{"formula": "silicon dioxide", "sg": "P6322", "case": "under an applied pressure of 6 GPa", "xc": "DFT (PBE)", "change in volume [%]": -12.57}
{"formula": "Co10Pd5Ni", "sg": "Pm", "case": "+2% [001] uniaxial strain, lateral dimensions fixed", "xc": "EAM (force field)", "energy relative to the unstrained cell [meV/atom]": 3.812, "uniaxial stress, positive in tension [GPa]": 4.785}
{"formula": "gallium(II) selenide", "sg": "Fm-3m", "xc": "MACE-MPA-0 (machine-learned potential)", "remark": "doubtful: it includes the strain energy of another functional's geometry", "formation energy [eV per atom]": -0.38, "measured": "GaSe (phase not stated): formation enthalpy -35 kcal/mol (298 K, combustion calorimetry)"}
{"formula": "AuCo4GaS8", "sg": "F-43m", "xc": "PET-OMat-S (machine-learned potential)", "longitudinal speed of sound in a polycrystal [km/s]": 5.688, "transverse speed of sound in a polycrystal [km/s]": 3.102, "elastic Debye temperature [K]": 406.1}
{"formula": "L1₀-ordered AuAg", "xc": "PET-OMat-S (machine-learned potential)", "volume [Å³ per atom]": 17.8}
{"formula": "rock-salt rubidium bromide", "sg": "Fm-3m", "xc": "r2SCAN meta-GGA", "volume [Å³ per atom]": 41.5, "measured": "volume 40.65 Å³/atom (diffraction)"}
{"formula": "Mg4SnSe4Te", "sg": "R3m", "xc": "vdW-DF-C09", "formation energy [eV per atom]": -1.09}
{"formula": "WMoSe2Te2", "sg": "Cm", "case": "uniaxially strained by +2.4% along [010]", "xc": "rev-vdW-DF2", "volume [Å³ per atom]": 23.4}
{"formula": "BST 50/50", "sg": "Imm2", "xc": "GW (G0W0 from PBE)", "calculated smallest direct gap [eV]": 3.585, "measured": "BaSrTi2O6 (alloy, Pm-3m): smallest direct gap 3.96 eV (film, optical transmittance)"}
{"formula": "Hf4CN3", "sg": "Pmmm", "case": "uniaxially strained by +1.2% along [001]", "xc": "SevenNet-l3i5 (machine-learned potential)", "volume [Å³ per atom]": 12.0}
{"formula": "GeSiO4", "sg": "Cm", "case": "Cm ordering, 25% unlike pairs", "xc": "DFT (PBE)", "volume [Å³ per atom]": 19.0}
{"formula": "Cd2Pb3Se2Te3", "sg": "Cm", "xc": "r²SCAN+rVV10", "calculated smallest direct gap [eV]": 1.417}
{"formula": "Cd3In2GeO8", "sg": "Cm", "case": "-3% [100] uniaxial strain, lateral dimensions fixed", "xc": "DFT-LDA", "remark": "doubtful", "energy relative to the unstrained cell [meV/atom]": 9.873}
{"formula": "TaNbCN", "sg": "Pmm2", "case": "-1% uniaxial strain along [010]", "xc": "DFT (PBE)", "volume [Å³ per atom]": 11.2}
{"formula": "HfSnSi2O8", "sg": "I-4m2", "case": "+3% shear strain between [100] and [001]", "xc": "r2SCAN meta-GGA", "calculated band gap [eV]": 3.30}
{"formula": "MgSnN2", "sg": "R3m", "case": "+3% biaxial strain in the (11-20) plane", "xc": "PET-MAD-S 1.6 (machine-learned potential)", "remark": "without LO-TO splitting", "highest zone-center phonon [cm⁻¹]": 667}
{"formula": "MnFeNi6", "sg": "P4/mmm", "case": "+1.6% equibiaxial strain in (001)", "xc": "WC", "magnetic moment [μB per atom]": 1.23}
{"formula": "NaAgO2", "sg": "C2/m", "case": "[010]–[100] shear strain: +4.5%", "xc": "HSE06@PBE", "calculated band gap [eV]": 2.29}
{"formula": "Cs2RbNi3F9", "sg": "P63/mmc", "xc": "PBE+U", "magnetic moment [μB per atom]": 0.00}
{"formula": "Ga2InN3", "sg": "P-3m1", "case": "uniaxially strained by +1% along [11-20]", "xc": "DFT (PBE)", "energy relative to the unstrained cell [meV/atom]": 0.800, "uniaxial stress, positive in tension [GPa]": 2.456}
{"formula": "Ti4Al2CN", "sg": "P-3m1", "case": "under an applied pressure of 7.5 GPa", "xc": "DFT (PBEsol)", "lattice constant a [Å]": 2.963, "lattice constant c [Å]": 13.38, "density [g/cm³]": 4.431, "mean distance to the nearest neighbour [Å]": 2.238, "shortest distance from Al to its first shell of neighbours [Å]": 2.776, "longest distance from Al to its first shell of neighbours [Å]": 2.963, "measured": "Ti2AlC0.5N0.5 (alloy, 211 MAX phase, P63/mmc) at ambient pressure: density 4.2 g/cm³"}
{"formula": "CoCuGa6", "sg": "P-6m2", "xc": "DFT-LDA", "calculated band gap [eV]": 0.00}
{"formula": "Ru2Co3Ni3", "sg": "P-4m2", "xc": "r2SCAN meta-GGA", "magnetic moment [μB per atom]": 1.31}
{"formula": "TaNb3", "sg": "Fm-3m", "case": "-1% equibiaxial strain in (001)", "xc": "DFT-LDA", "calculated band gap [eV]": 0.00}